Simulation summary

compound & symmetry & system & functional & result & expt. \\
\hline
SiO$_2$(001) [P4$_3$2$_1$2]/AlGaN$_2$(100) [wurtzite (11-20)] interface & - & - & r2SCAN+rVV10 & work of separation (WoS) 2.58 J/m^2; interface dipole 2.42 eV & - \\
La2IrAgGa & P21/m & 193Ir Mössbauer spectrum & DFT (r2SCAN) & ΔE$_Q$(Ir) 5.00 mm/s; principal EFG component V$_{zz}$ at the Ir site 29.4 ×10²¹ V/m²; Ir quadrupolar asymmetry parameter η$_Q$ 0.81 & - \\
Rb$_2$HgAcF$_8$ & P-1 & - & DFT (r2SCAN) & principal EFG component V$_{zz}$ at the Hg site 14.7 ×10²¹ V/m²; Hg quadrupolar asymmetry parameter η$_Q$ 1 & - \\
Ca$_3$Pt$_6$Al$_2$ & Im-3m & - & DFT (r2SCAN) & principal EFG component V$_{zz}$ at the Ca site 4.56 ×10²¹ V/m²; Ca quadrupolar asymmetry parameter η$_Q$ 0.00; abs(C$_Q$) for Ca 4.50 MHz; highest nuclear quadrupole resonance frequency of calcium 0.965 MHz; principal EFG component V$_{zz}$ at the Pt site 32.3 ×10²¹ V/m²; Pt quadrupolar asymmetry parameter η$_Q$ 0.21 & - \\
BiInS2 & C2/c & electrons & HSE06 with spin–orbit coupling & Seebeck coefficient (1e+18 cm⁻³ doping, 900 K) -4 μV K⁻¹; Seebeck coefficient (1e+19 cm⁻³ doping, 900 K) -4 μV K⁻¹; Seebeck coefficient (1e+20 cm⁻³ doping, 900 K) -3 μV K⁻¹; Seebeck coefficient (1e+21 cm⁻³ doping, 900 K) 1 μV K⁻¹ & - \\
Sr$_2$Co$_5$B$_4$ & Fmmm & - & r2SCAN with spin–orbit coupling & magnetic anisotropy constant K 0.069 MJ/m³; magnetic anisotropy ΔE 0.019 meV per magnetic atom & - \\
Y$_3$Pt$_4$Ge$_4$ & Immm & - & DFT (r2SCAN) & principal EFG component V$_{zz}$ at the Pt site -13.6 ×10²¹ V/m²; Pt quadrupolar asymmetry parameter η$_Q$ 0.12 & - \\
GdSeF & P4/nmm & - & r2SCAN with spin–orbit coupling & magnetic anisotropy constant K 0.75 MJ/m³; magnetic anisotropy ΔE 0.26 meV per magnetic atom & - \\
SrZnB2O5 & C2 & - & DFT (r2SCAN) & root mean square displacement (RMSD) of B along the crystallographic a axis at 298 K 0.082 Å; b-axis RMS displacement of B at 298 K 0.084 Å; B c-axis RMS displacement at 298 K 0.107 Å; root mean square displacement (RMSD) of O along the crystallographic a axis at 298 K 0.095 Å; b-axis RMS displacement of O at 298 K 0.096 Å; O c-axis RMS displacement at 298 K 0.128 Å & - \\
Bi$_4$V$_2$O$_{11}$ & P-1 & Ni replacing vanadium, at the chemical potential limit most favorable to the defect & r2SCAN with HSE06 band edges & defect formation energy of the +3 charge state for E$_F$ at the valence band edge -0.02 eV & - \\
CuAlBr4 & P-42c & - & GW (G0W0@r2SCAN) & calculated bandgap 4.8 eV & optical gap = 4.39 eV (powder, diffuse reflectance onset) \\
zircon-type ScAsO$_4$ & - & Sc antisite on the As site & r2SCAN with HSE06 band edges & (3+/+) defect level above the top of the valence band 1.56 eV; (3+/+) defect level below the bottom of the conduction band 4.44 eV & - \\